| formula | space group | system | lab value | functional | remark | result |
|---|---|---|---|---|---|---|
| strontium titanate | P4mm | - | SrTiO3 (cubic, Pm-3m): formation enthalpy = -1670.7 kJ/mol, or -3.4631 eV/atom (298 K) | DFT-LDA | - | heat of formation -3.6 eV per atom |
| bismuth | - | atomically thin sheet | - | DFT (PBEsol) | doubtful: the k-points may have missed a band edge, or a crossing of bands | E$_{vac}$ − E$_{VBM}$ 3.9 eV |
| LaYGa$_{2}$O$_{6}$ | P4/mmm | - | - | HSE06@PBE | doubtful: the pseudopotential, basis or grid may have caused an error | calculated bandgap energy 4.8 eV |
| YGe3 | Cmcm | - | - | DFT (PBEsol) | - | volume per atom 20 Å^3/atom |
| MgSnO$_{2}$ | P2$_{1}$/m | uniaxial strain ∥ [010]: +1% | - | DFT (PBEsol) | - | electron band mass 0.66 mₑ |
| paraelectric antimony sulfoiodide | - | - | - | r²SCAN+rVV10 | doubtful | direction-averaged hole mass m$_{h}$ (harmonic mean) 0.607 mₑ |
| Ge$_{3}$C | P-4m2 | - | - | DFT (PBE) | - | elastic-constant Debye temperature T$_{D}$ 430.3 K |
| MnCoPd$_{3}$Ni$_{3}$ | P-4m2 | uniaxial strain ∥ [001]: +1% | - | DFT (PBEsol) | - | density of electronic states g(E) within roughly 0.2 eV on either side of the Fermi level 1.088 states/eV per atom; spin polarisation in the vicinity of the Fermi level -68.47 %; maximum site-projected spin moment 3.683 Bohr magnetons; energy relative to the unstrained structure 0.619 meV atom⁻¹; uniaxial stress (+ tensile, − compressive) 1.548 GPa |
| Sn$_{4}$S$_{3}$Se$_{5}$ | P3m1 | - | - | r²SCAN+rVV10 | doubtful | density of electronic states g(E) within roughly 0.4 eV on either side of the Fermi level 0.350 states/eV per atom |
| Ge$_{3}$Si | P6$_{3}$mc | (0001) biaxial strain, ε = -1.6% | - | Tersoff (force field) | - | softest optical mode frequency at q = 0 (negative if unstable) 75.73 1/cm |
| 1:2 ordered perovskite barium magnesium niobate | - | - | - | HSE06@PBE | - | calculated bandgap energy 4.6 eV |
| ZrRuN$_{2}$ | R-3m | uniaxial strain ∥ [11-20]: +1.5% | - | SevenNet-0+D3(BJ) (machine-learned potential) | - | volume per atom 11 Å^3/atom |
| LaYLuScO$_{6}$ | R3 | - | - | HSE06 hybrid DFT | - | calculated lowest direct bandgap 5.555 eV |
| KSrCO$_{3}$F | P-6m2 | uniaxial strain ∥ [0001]: +1.5% | unstrained KSrCO3F (P-6m2): a = 5.26, c = 4.696 Å | DFT (PBEsol) | - | a-axis length 5.226 Å; unit-cell edge length c 4.765 Å; mass density 3.030 g/cm3; mean nearest-neighbour distance 1.842 Å; d$_{min}$(O–first shell) 1.298 Å; largest O–ligand distance in the first coordination shell 1.298 Å |
| zinc-blende ZnS | F-43m | - | volume = 19.78 Å³/atom (diffraction) | r2SCAN meta-GGA | - | volume per atom 20 Å^3/atom |
| ScBP$_{2}$ | Amm2 | at a pressure of 12 GPa | - | DFT (PBEsol) | - | density of electronic states g(E) within roughly 0.4 eV on either side of the Fermi level 0.230 states/eV per atom |
| Co$_{2}$GaAl | P4/mmm | uniaxial strain ∥ [110]: +1% | - | PET-OMat-S (machine-learned potential) | - | softest optical mode frequency at q = 0 (negative if unstable) 179.2 1/cm |
| SrPdGa3 | Cmcm | +3% uniaxial strain along [100] | - | r2SCAN meta-GGA | - | volume per atom 20 Å^3/atom |
| Na$_{2}$Mg$_{2}$CS | P4mm | (001) biaxial strain, ε = +0.75% | - | DFT (PBEsol) | - | lattice strain perpendicular to the (001) planes -0.491 % |
| TaNbO$_{5}$ | Pmc2$_{1}$ | (001) biaxial strain, ε = -1.5% | - | r2SCAN meta-GGA | - | electron band mass 0.78 mₑ |
| VSSe | P6$_{3}$mc | in the SnSSe lattice | - | DFT-LDA | - | calculated bandgap energy 0.0 eV |
| 4H-SiC | P63mc | -3% biaxial strain in the (0001) plane | unstrained SiC (3C (zinc blende), F-43m): highest zone-centre phonon = 797.5 cm⁻¹ (292 K, FTIR reflectance) | DFT (PBEsol) | without LO-TO splitting | highest phonon wavenumber at q = 0 (without LO–TO splitting) 940 1/cm |
| TiNb$_{3}$Li$_{4}$ | Im-3m | (111) biaxial strain, ε = -2% | - | MACE-MPA-0 (machine-learned potential) | - | softest optical mode frequency at q = 0 (negative if unstable) 35.18 1/cm |
| In3N2P | P3m1 | - | - | optB86b-vdW | - | density of electronic states g(E) within roughly 0.4 eV on either side of the Fermi level 0.076 states/eV per atom |
| 4H-germanium | P6$_{3}$/mmc | ε$_{biax}$ = -4.5% in the (0001) plane, all other strains zero | - | PBE0 | - | calculated lowest direct bandgap 1.575 eV |
| BN | - | sheet, -2.4% uniaxial strain along a shortest lattice vector | - | DFT (PBE) | - | CBM depth below vacuum 1.2 eV |
| Cs$_{2}$PbSnCl$_{6}$ | P4/m | -3% axial strain along [110] at fixed cross-section | - | DFT (PBE) | - | direction-averaged hole mass m$_{h}$ (harmonic mean) 0.221 mₑ; energy relative to the unstrained structure 3.972 meV atom⁻¹; uniaxial stress (+ tensile, − compressive) -1.191 GPa |
| B11 TiAg | P4/nmm | - | - | r2SCAN meta-GGA | doubtful | average band velocity magnitude at E$_{F}$ 4.159 10⁵ m/s |
| VRuSi | F-43m | - | - | PW91 | - | density of electronic states g(E) within roughly 0.2 eV on either side of the Fermi level 1.492 states/eV per atom; average band velocity magnitude at E$_{F}$ 2.298 10⁵ m/s |
| W$_{2}$GeSi$_{3}$ | Pm | - | - | r2SCAN meta-GGA | - | heat of formation -0.2 eV per atom |
| Pb$_{2}$Mg$_{2}$SeTe$_{3}$ | Pmmm | - | - | MACE-MPA-0 (machine-learned potential) | - | Voigt–Reuss–Hill shear modulus 22.43 GPa; E$_{Hill}$ 57.37 GPa; ν (Hill average) 0.279; longitudinal wave speed c$_{L}$ in a polycrystal 3.389 km/s; polycrystalline shear wave velocity 1.876 km/s; elastic-constant Debye temperature T$_{D}$ 200.0 K |
| HfTiC$_{2}$ | C2/m | (100) biaxial strain, ε = +2.4% | - | PET-OMAD-S (machine-learned potential) | - | energy relative to the unstrained structure 18.06 meV atom⁻¹; average in-plane normal stress (+ tensile, − compressive) 10.66 GPa |